Calculated properties

## LiScBr$_4$ (P2/m)
r²SCAN+rVV10 shifted to the HSE06 gap results
onset of direct absorption at 1 per μm: 3.67 eV
theoretical onset above band gap: 0.07 eV
onset of direct absorption at 10 per μm: 4.54 eV
direct absorption at 589 nm: 0.00 per μm
efficiency of an ideal solar cell 0.5 μm thick by direct absorption: 0.6 %

## AmI2·2H2O (C2/c)
DFT-r2SCAN results
other spins edge below the valence band top: 2.51 eV
other spins edge above the conduction band bottom: 0.40 eV

## Sr2LaInTe4 (P2/m)
r²SCAN+rVV10 results
hole mass (at 10° from the normal to the ab plane): 0.30 m_e
hole mass (along b): 0.51 m_e
hole mass (at 10° from a): 1.3 m_e

## ZrAgIn (P63/mmc)
DFT-r2SCAN results
electrons per atom (filled shells, Zr 4d): 3.1
band centre from the Fermi level (filled shells, Zr 4d): -1.73 eV
electrons per atom (filled shells, Ag 4d): 9.7
band centre from the Fermi level (filled shells, Ag 4d): -5.35 eV
electrons per atom (filled shells, In 5s): 1.2
band centre from the Fermi level (filled shells, In 5s): -6.15 eV

## MnCl2·4H2O (P21/c)
r²SCAN+U+rVV10 results
mean electron effective mass: 0.43 electron masses

## YMg$_7$ (P-6m2)
DFT-r2SCAN results
theoretical band gap: 0.00 eV

## La$_2$MnPt$_4$Si$_3$ (P-4m2)
DFT-r2SCAN results
nearest neighbours (Pt–Si): 2.43 Å
nearest neighbours (Mn–Pt): 2.53 Å
nearest neighbours (La–Pt): 3.27 Å

## Sr$_2$PrSbO$_6$ (P2$_1$/c)
r²SCAN shifted to the HSE06 gap results
remark: 4f levels left out
onset of direct absorption at 1 per μm: 5.99 eV
theoretical onset above band gap: 0.51 eV
onset of direct absorption at 10 per μm: 6.31 eV
direct absorption at 589 nm: 0.00 per μm
efficiency of an ideal solar cell 0.5 μm thick by direct absorption: 0.0 %

## VRhGa (P-62m)
DFT-r2SCAN results
electrons per atom (filled shells, V 3d): 3.8
band centre from the Fermi level (filled shells, V 3d): -1.93 eV
electrons per atom (filled shells, Rh 4d): 8.3
band centre from the Fermi level (filled shells, Rh 4d): -3.27 eV
electrons per atom (filled shells, Ga 4s): 1.1
band centre from the Fermi level (filled shells, Ga 4s): -7.49 eV

## C$_{16}$H$_{11}$NO$_3$ (P-1)
r²SCAN+rVV10 results
mean Bader charge (C): 0.21 e
mean Bader charge (H): 0.12 e
mean Bader charge (O): -1.13 e
mean Bader charge (N): -1.35 e

## CaNb2O6 (C2/m)
r²SCAN shifted to the HSE06 gap results
refractive index at long wavelengths: 2.00
electronic permittivity: 4.00
refractive index at 589 nm: 2.04
birefringence at long wavelengths: 0.149
birefringence at 589 nm: 0.162
Abbe number: 34
expt.: CaNb2O6 (fersmite, Pbcn): refractive index 2.19 (at 589 nm, greatest principal value, natural mineral, about 6 wt% rare-earth oxides and 2 wt% TiO2)

## YFeIrO$_6$ (P-31c)
r²SCAN+U results
shear modulus: 74.9 GPa
Young's modulus: 196 GPa
Poisson ratio: 0.31
density: 6.92 g/cm³
hydrostatic bulk modulus: 164 GPa
universal anisotropy index: 0.84

## NbAgAu (P4/nmm)
DFT-r2SCAN results
width of hyperbolic range: 0.00 eV
mean interband ε2 from 800 to 2500 nm: 53

## ferric borate (P6$_3$/mmc)
r²SCAN+U results
formation energy: -2.05 eV per atom

## Cu$_2$CdSiS$_4$ (Pmn2$_1$)
DFT-r2SCAN results
electron density of states mass: 0.24 m_e
effective density of conduction states at 300 K: 2.9e+18 per cm³
distance to the next conduction band: 0.63 eV
hole mass: 1.2 m_e
hole density of states mass: 1.4 m_e
effective density of valence states at 300 K: 4.1e+19 per cm³

## Na$_2$FeCl$_4$ (Pbam)
r²SCAN+U results
bulk modulus: 31 GPa

## Tl$_2$CuF$_8$ (C2/m)
DFT-r2SCAN results
volume: 13.1 Å³ per atom

## Eu$_5$Pt$_2$ (C2/c)
DFT-r2SCAN results
states at the Fermi level: 0.77 per eV per atom

## hexagonal DyCo3B2 (P6/mmm)
DFT-r2SCAN results
volume: 10.7 Å³ per atom
expt.: volume 11.02 Å³/atom (diffraction)

## Ag$_2$IrF$_6$ (P4$_2$/mnm)
DFT-HSE06 results
theoretical least direct gap: 1.82 eV

## BaGdCuTeSe2 (Cmcm)
r²SCAN+rVV10 results
electron mass (along a): 0.36 m_e
electron mass (along c): 0.95 m_e
electron mass (along b): 1.3 m_e

## BaMn$_2$P$_2$ (I4/mmm)
r²SCAN shifted to the HSE06 gap results
theoretical onset above band gap: 0.19 eV
onset of direct absorption at 10 per μm: 1.91 eV
direct absorption at 589 nm: 19 per μm
efficiency of an ideal solar cell 0.5 μm thick by direct absorption: 26.1 %

## Nb$_4$Rh$_5$As$_5$ (I-4)
DFT-r2SCAN results
nearest neighbours (Nb–Rh): 2.51 Å
nearest neighbours (Rh–As): 2.51 Å

## Na$_2$Cr$_2$VTe$_6$ (C2/m)
r²SCAN+rVV10 results
electrons per atom (filled shells, Te 5p): 4.6
band centre from the Fermi level (filled shells, Te 5p): -2.48 eV